First-principles data

B3LYP gives kagome-staircase Ni3V2O8 a G_iso of 68.2 GPa, a Young's modulus (isotropic average) of 175 GPa, an orientation-averaged Poisson's ratio of 0.281, a C11 of 210 GPa, a C12 of 81.0 GPa and a C13 of 87.9 GPa. RPA predicts that L12 ScAl3 (structure relaxed at the r²SCAN level) has a formation energy from the elements of -0.5 eV per atom. Measurements on ScAl3 (Pm-3m) find a formation enthalpy of -174 kJ/mol (L12 ordered cubic, 300 K). revTPSS gives tellurobismuthite (Bi2Te3) a C33 of 25.2 GPa, a C44 of 18.5 GPa and a C66 of 22.6 GPa. In experiments on it, the C33 is 47.68 GPa (single crystal, 300 K), the C44 is 25 GPa (Brillouin scattering near the c axis) and the C66 is 23.35 GPa (single crystal, 300 K, sound velocity). PBEsol, Reuss's bound, as under hydrostatic pressure predicts that rutile GeO2 (space group P42/mnm) has a B0 of 222 GPa. Experiment gives it a bulk modulus of 259 GPa (single crystal, ultrasonics). HSE06 predicts that α-MoO3 (remark: it relaxed far from the starting structure) has a lattice parameter a of 16.405 Å, a b of 3.654 Å and a cell parameter along the c axis of 3.907 Å. As measured, it has a = 13.86, b = 3.697, c = 3.962 Å (diffraction, on the paper's own axes). MS2 gives Heusler Co2VGa a volume of 12 A^3/atom. Experiment gives it a volume of 12.08 Å³/atom (diffraction). PBE+U gives CaTi2O4-type MgCr2O4 a formation energy from the elements of -2.5 eV per atom. In the lab, MgCr2O4 (spinel, Fd-3m) shows a formation enthalpy of -1777.8 kJ/mol (298 K). OFR2 gives V (space group Im-3m) a lattice parameter a of 2.971 Å. In experiments on it, a = 3.04 Å (bcc). PBE+D3 gives monoclinic NiWO4 (space group P2/c) a formation energy from the elements of -1.7 eV per atom. In the lab, it shows a formation enthalpy of -1128.8 kJ/mol (monoclinic, 298 K). r²SCAN0 predicts that scheelite-type PbWO4 has a formation energy from the elements of -2.0 eV per atom. Experiment gives it a formation enthalpy of -1121 kJ/mol (tetragonal). r²SCAN+D3 gives rutile MnF2 (space group P4_2/mnm) (remark: D3 may have made this false; the highest of several in any direction; with HSE06's ε∞) a Γ-point LO phonon wavenumber of 513 cm-1. PBE gives alpha-As2Te3 (space group C2/m) a B0 of 14 GPa. In experiments on it, the bulk modulus is 24 GPa (powder, high-pressure X-ray diffraction).